Simulation summary

Task: estimate the HSE06 result for Co2O (space group Pnnm) (on the lattice of Co2N).
Answer: density of states within about 0.4 eV of the Fermi level 0.179 states/eV per atom, spin polarisation near the Fermi level -78.52 % and largest spin moment on one atom 2.041 μB

Task: estimate the HSE06 result for Al5PAs3Sb (space group No. 5) (C2 site ordering, fraction of unlike pairs = 50%).
Answer: theoretical band gap 1.87 eV

Task: estimate the GGA-PBEsol result for CoAg2Cu2 (space group I4/mmm).
Answer: shear modulus (Hill average) 45.24 GPa, Young's modulus (Hill average) 123.4 GPa, elastic constant C11 226.2 GPa, elastic constant C12 92.91 GPa, elastic constant C13 140.2 GPa and elastic constant C33 160.3 GPa

Q: What does GGA-PBEsol give for scheelite-type KTcO4 (space group I41/a) (-1.6% biaxial strain in the (001) plane)?
A: The mean electron effective mass is 2.49 electron masses.

Task: estimate the GGA-PBEsol result for Pb4Fe3O8Cl (space group No. 123).
Answer: volume 14.1 Å³ per atom
Experiment gives Pb4Fe3O8Cl (P4mm) a volume of 14.70 Å³/atom (diffraction).

Task: estimate the LDA result for C2Cl4N3P (space group Cmcm).
Answer: mean electron effective mass 3.80 electron masses

Task: estimate the revTPSS result for palmierite-type Ba3Nb2O8 (space group R-3m) (+1% biaxial strain in the (0001) plane, other dimensions held) (remark: doubtful).
Answer: hole mass (harmonic mean over directions) 3.254 m_e

Task: estimate the HSE06@PBE result for magnesium indium sulfide (space group No. 186) (+1% axial strain along [1-100] at fixed cross-section).
Answer: theoretical band gap 1.41 eV

Task: estimate the r²SCAN result for intermetallic ScHfCoZn (space group No. 99) (ferromagnetic (100) planes stacked antiferromagnetically) (remark: doubtful).
Answer: largest spin moment on one atom 1.239 μB

Task: estimate the SevenNet-l3i5 (machine-learned potential) result for copper mercury telluride (Cu3HgTe4) (space group No. 215).
Answer: formation energy 0.00 eV per atom

Q: What does DD-r2SCANH give for Na2CdSnCl6 (space group R3)?
A: The theoretical smallest direct gap is 5.084 eV.

Q: What does PBEsol+DMFT give for intermetallic Y2Pd6In (space group No. 164)?
A: The theoretical band gap is 0.00 eV.

Q: What does r²SCAN give for Pb3S4 (space group Pbam)?
A: The volume is 27.1 Å³ per atom.

Task: estimate the LDA result for strontium calcium bismuth oxide (SrCaBi4O8) (space group No. 8) (remark: doubtful).
Answer: hole mass (harmonic mean over directions) 2.011 m_e

Task: estimate the PET-OMAD-S (machine-learned potential) result for magnesium palladium bismuth arsenide (Mg6Pd8BiAs) (space group No. 10).
Answer: bulk modulus 105 GPa

Q: What does TASK give for CaTiN2 (space group P3m1)?
A: The hole mass (harmonic mean over directions) is 0.708 m_e.

Q: What does HSE12+SOC give for intermetallic Li2ThBi2 (space group No. 164)?
A: The theoretical smallest direct gap is 0.830 eV.

Task: estimate the vdW-DF2 result for titanium tungsten oxide (TiWO5) (space group No. 26) (+0.75% uniaxial strain parallel to [100]) (remark: doubtful).
Answer: hole mass (harmonic mean over directions) 4.342 m_e

Q: What does PET-MAD-S 1.6 (machine-learned potential) give for CsSiH (space group No. 11)?
A: The bulk modulus is 17 GPa.

Q: What does HSE06 give for chromium nickel sulfide (CrNi2S4) (space group No. 2) (cell parameters taken from CrV2S4)?
A: The theoretical band gap is 0.00 eV.

Q: What does r²SCAN give for strontium manganese zinc antimonide (SrMnZnSb) (space group No. 129) (remark: not the ground state)?
A: The net magnetic moment is 0.82 μB per atom.

Task: estimate the GFN1-xTB (tight binding) result for CSi5 (space group No. 21).
Answer: volume 17.9 Å³ per atom

Task: estimate the HSE06 result for silver niobium nitride (AgNbN2) (space group No. 166).
Answer: density 7.114 g/cm³, mean distance to the nearest neighbour 2.090 Å, lattice constant a 3.136 Å, lattice constant c 18.81 Å and mean distance from the Ag site to its 2 nearest neighbours 2.094 Å

Task: estimate the rVV10 result for C12H14Cl4N4O2Pt (space group No. 2) (P = 3 GPa).
Answer: mean electron effective mass 2.60 electron masses

Q: What does HSE06 give for intermetallic Pt6In (space group No. 148)?
A: The density of states within about 0.2 eV of the Fermi level is 0.543 states/eV per atom.

Task: estimate the rigid-ion Morse (force field) result for strontium nickel oxide (SrNi3O4) (space group No. 223).
Answer: longitudinal speed of sound in a polycrystal 5.606 km/s, transverse speed of sound in a polycrystal 2.656 km/s and elastic Debye temperature 384.4 K

Q: What does GGA-PBEsol give for TaSi4C5 (space group P3m1) (remark: without LO-TO splitting)?
A: The highest zone-center phonon frequency is 854 cm⁻¹.

Task: estimate the GGA-PBEsol result for La4AlSiNO8 (space group No. 14).
Answer: formation energy -3.17 eV per atom

Task: estimate the r²SCAN result for Ta2Cu2C (space group R-3m).
Answer: formation energy -0.17 eV per atom

Task: estimate the HSE12s result for cinnabar CdTe (space group P3121) (+1.2% shear strain between [11-20] and [0001]).
Answer: theoretical smallest direct gap 1.141 eV and median energy of the optical transitions 4.324 eV
Experiment gives unstrained CdTe (zinc blende, F-43m) a band gap of 1.5 eV.

Q: What does PET-MAD-S 1.6 (machine-learned potential) give for Y4CNS2 (space group No. 10) (biaxially strained by +0.8% in the (001) plane)?
A: The energy relative to the unstrained cell is 1.621 meV/atom and the mean in-plane stress, positive in tension is 1.746 GPa.

Task: estimate the r²SCAN result for HfCo2Sn (space group Pm-3m) (remark: doubtful: it includes the strain energy of another functional's geometry).
Answer: energy relative to the Fm-3m order 166.7 meV/atom